Computed values

PBEsol run on ZnCuSrGe2(100) surface (I-4m2), thickness t = 8.5 Å finished: work function = 3.8 eV
HSEsol run on titanium orthosilicate(100) surface (Pmn21), thickness t = 8.5 Å finished: electron affinity = 3.7 eV
PW91 run on Mg3ZnSe4 (P-43m) finished: electron effective mass = 0.17 electron masses
PBEsol run on NiB (Cmcm), Ag substituting for Ni, 1 in 12 finished: density of states within about 0.4 eV of the Fermi level = 0.337 states/eV per atom
rev-vdW-DF2 run on ordered GeSe0.5Te0.5 (P21/m) finished: lattice constant a = 4.277 Å, lattice constant b = 4.087 Å, lattice constant c = 11.80 Å, density = 5.711 g/cm³, mean distance to the nearest neighbour = 2.683 Å, β of the conventional cell = 97.19 °
PBE+D3(BJ) run on ordered GaTe0.25Se0.25S0.5 (P3m1), V_S^0 center (site 1 of 2), pure-element reservoirs, 32-atom supercell finished: formation energy = 3.4 eV
PET-OMat-S (machine-learned potential) run on NiAs-type NiTe (P63/mmc), (10-10) surface, 13.8 Å film finished: surface energy = 0.5 J/m²
PBEsol run on In3GaAs2Sb2 (Cm) finished: elastic Debye temperature = 226.7 K
PBE run on SrCuP (P63/mmc), neutral P vacancy, 24-atom cell finished: density of states within about 0.4 eV of the Fermi level = 0.253 states/eV per atom
PBEsol+D3(BJ) run on tin diselenide(001) surface (Fd-3m), thickness t = 5.5 Å (remark: doubtful: it includes the strain energy of another functional's geometry) finished: surface energy = 0.6 J/m²
PBEsol run on FeB-type NiY(001) surface (Pnma), thickness t = 8.1 Å (remark: doubtful: the k-mesh, or the interpolation on it, may be too coarse) finished: density of states within about 0.2 eV of the Fermi level = 0.725 states/eV per atom
PBEsol run on ordered Sc0.6In0.4N(100) surface (C2/m), thickness t = 14.0 Å finished: computed band gap = 0.3 eV
BLYP run on Mo8MnCoPt2Ni4 (I4/mmm) finished: density of states within about 0.4 eV of the Fermi level = 0.816 states/eV per atom, spin polarisation near the Fermi level = 4.24 %, largest spin moment on one atom = 0.964 μB
PBEsol run on HfTiCrN3(010) surface (Imm2), thickness t = 4.3 Å finished: surface energy = 1.4 J/m²
LDA run on ordered Zn0.5Hg0.5S0.5Te0.125Se0.375 (P3m1) (remark: doubtful: it includes the strain energy of another functional's geometry) finished: energy of mixing from ZnHgSSe and ZnHgSTe in the P3m1 structure = 1.179 meV/atom
PBE run on ordered InP0.5As0.25Sb0.25 (Cm) (remark: without LO-TO splitting) finished: highest zone-center phonon = 302 cm⁻¹
PBE+D3(BJ) run on Zr2S3Se (P3m1), P substituting for S (site 2 of 3), 1 in 12 (remark: doubtful) finished: density of states within about 0.4 eV of the Fermi level = 0.325 states/eV per atom
PBE run on W2NbCN2 (P-6m2), Bi_W center, 1 in every 8, with -2.4% equibiaxial strain parallel to (0001) in the ordered crystal's frame finished: density of states within about 0.4 eV of the Fermi level = 0.298 states/eV per atom
PET-MAD-S 1.6 (machine-learned potential) run on ordered W0.5Mo0.5GeSi(010) surface (Cmmm), thickness t = 12.1 Å finished: surface energy = 1.6 J/m²
r²SCAN run on Sc4AlGaN6 (C2/m), (010) surface, 9.2 Å film finished: surface energy = 2.7 J/m²
PBEsol run on GaNaS2 (I-42d), Li_Na center, 1 out of 8 finished: lattice constant a = 6.274 Å, lattice constant c = 9.181 Å, mean distance from the doped site to its 4 nearest neighbours = 2.612 Å, change in volume per atom = -1.040 %
SevenNet-0 (machine-learned potential) run on CuYAs2 (P4/nmm) finished: volume = 19 Å³ per atom; vs experiment: volume 18.67 Å³/atom (293 K, diffraction)
PBE+D3(BJ) run on SnSiGe2 (R3m) finished: density of states within about 0.2 eV of the Fermi level = 0.046 states/eV per atom
PBEsol run on ordered MgSn0.5Si0.5N2 (I-4), Ga_Sn center, 1 out of 4 finished: net spin moment of the cell = 0.935 μB, largest spin moment on one atom = 0.102 μB
LDA run on Au2Pd(001) surface (Cmcm), thickness t = 4.1 Å (remark: doubtful: it includes the strain energy of another functional's geometry) finished: surface energy = 1.9 J/m²
PET-OMAD-S (machine-learned potential) run on SnSi2CGe2 (I-4m2) finished: volume = 19 Å³ per atom
PET-OMat-S (machine-learned potential) run on AlCu (R-3m), (10-10) surface, 4.0 Å film finished: surface energy = 1.1 J/m²
LDA run on B2 MgY (Pm-3m), (110) surface, 8.1 Å film finished: work function = 3.8 eV
HSE06 run on InScZnO4 (R3m) finished: computed widest gap near the Fermi level = 3.425 eV, computed gap between filled and empty levels = 3.425 eV
PBE run on ordered LiGa0.5Al0.5Te2 (I-4), V_Al^0 center, pure-element reservoirs, 32-atom supercell finished: formation energy = 3.1 eV
PBE+D3(BJ) run on WMo3S8 (Cm), sheet, 2 layers (remark: doubtful) finished: ionization energy = 5.3 eV
r²SCAN run on LiSb (P4/mmm), H_i^0 center, supercell of 32 atoms finished: largest shift of a host atom = 0.100 Å